Calculated properties

crystal; symmetry; system; theory; remark; result; lab value
Nb3Mo2Ru; P4/mmm; on the lattice of V3Mo2Ru; r²SCAN; -; "phonon-limited in-plane resistivity ρab at room temperature 6.754 micro-ohm cm; 300 K lattice-scattering resistivity along c 10.95 micro-ohm cm; electron-phonon interaction constant lambda 0.377; mean free path le of conduction electrons at room temperature 12.54 nm"; -
Al₂Ga₂InP₅; Imm2; -; GFN1-xTB (tight binding); -; lowest zone-centre optic mode frequency (negative when imaginary) 55.91 cm^-1; -
L12 Pt3In; Pm-3m; -; LDA; -; lowest zone-centre optic mode frequency (negative when imaginary) 104.8 cm^-1; -
Mn₄BC; I422; -; LDA; -; average DOS within approximately ±0.2 eV of the Fermi level 1.042 states/eV per atom; -
rhombohedral Al4C3; R-3m; +1% uniaxial strain along [11-20]; evGW0@r2SCAN; -; theoretical band gap Eg 2.02 eV; unstrained Al4C3 (R-3m): band gap 2.3 eV (single crystal, optical absorption)
Ca2Pd3Zn; R-3m; -; PBEsol; -; "lowest zone-centre optic mode frequency (negative when imaginary) 77.42 cm^-1; phonon-limited in-plane resistivity ρab at room temperature 12.27 micro-ohm cm; 300 K lattice-scattering resistivity along c 6.558 micro-ohm cm; electron-phonon interaction constant lambda 0.158; mean free path le of conduction electrons at room temperature 20.09 nm"; -
Au3Zn; Cmmm; on the lattice of Au3Ag; optB88-vdW; -; average DOS within approximately ±0.2 eV of the Fermi level 0.272 states/eV per atom; -
MoV; Imma; -; HSE06; without LO-TO splitting; highest Γ-point phonon frequency 293 cm^-1; -
ScSbNi₂O₆; R3; biaxially strained by -1.5% in the (112̄0) plane; PBEsol+DMFT; not the ground state; "maximum dynamically screened moment of a d shell in the paramagnetic state 1.883 Bohr magnetons; maximum instantaneous local moment of a d shell 1.917 Bohr magnetons"; -
Ag₃Pd₅; Cmmm; uniaxially strained by -0.8% along [010]; r²SCAN; -; "average DOS within approximately ±0.2 eV of the Fermi level 0.749 states/eV per atom; E_strained − E_unstrained 0.263 meV/atom; stress along the uniaxial loading direction (positive for tension) -0.553 GPa"; -
AlInB₂N₄; Pm; -; PBEsol; -; "shear sound speed (polycrystalline) 4.966 km/s; θD from elastic constants 791.8 K"; -
ZnCuNiMg; F4̄3m; 5 GPa; PBEsol; without LO-TO splitting; highest Γ-point phonon frequency 333 cm^-1; -
LaZn2GaGe; Imm2; -; LDA; -; formation energy per atom -0.49 eV per atom; -
PtPdTi₆; Pm3̄; +2.25% biaxial strain parallel to (110), zero out-of-plane strain; HSE06; without LO-TO splitting; highest Γ-point phonon frequency 287 cm^-1; -
AuCuZn; P3m1; -; vdW-DF-cx; -; volume per atom 14.2 Å3/atom; -
WNbCN; Pm; -; PBEsol; doubtful; resistivity ρ at 300 K 27.0 micro-ohm cm; -
Zr2InN; P63/mmc; -1.5% biaxial strain in the (0001) plane; WC; -; average DOS within approximately ±0.2 eV of the Fermi level 0.382 states/eV per atom; -
HfCuLaS₄; Imma; -; r²SCAN; -; volume per atom 23.5 Å3/atom; -
NiTiSi₄; R3̄m; -; r²SCAN; -; resistivity ρ at 300 K 29.8 micro-ohm cm; -
GaYO₂S; P4mm; -; r²SCAN; -; electron band mass 0.27 m_e; -
delafossite LaCuO2; R-3m; -; HSE06; -; theoretical Eg (direct) 3.969 eV; -
K₃SbTe₃; R3m; -; PBEsol; -; volume per atom 37.8 Å3/atom; K3SbTe3 (P213): volume 40.09 Å³/atom (diffraction)
YSi2; P6/mmm; +2.4% uniaxial strain along [1-100]; HISS; doubtful; E_strained − E_unstrained -3.364 meV/atom; -
BaRu2BP; I4mm; -; SevenNet-l3i5 (machine-learned potential); -; lowest zone-centre optic mode frequency (negative when imaginary) 68.74 cm^-1; -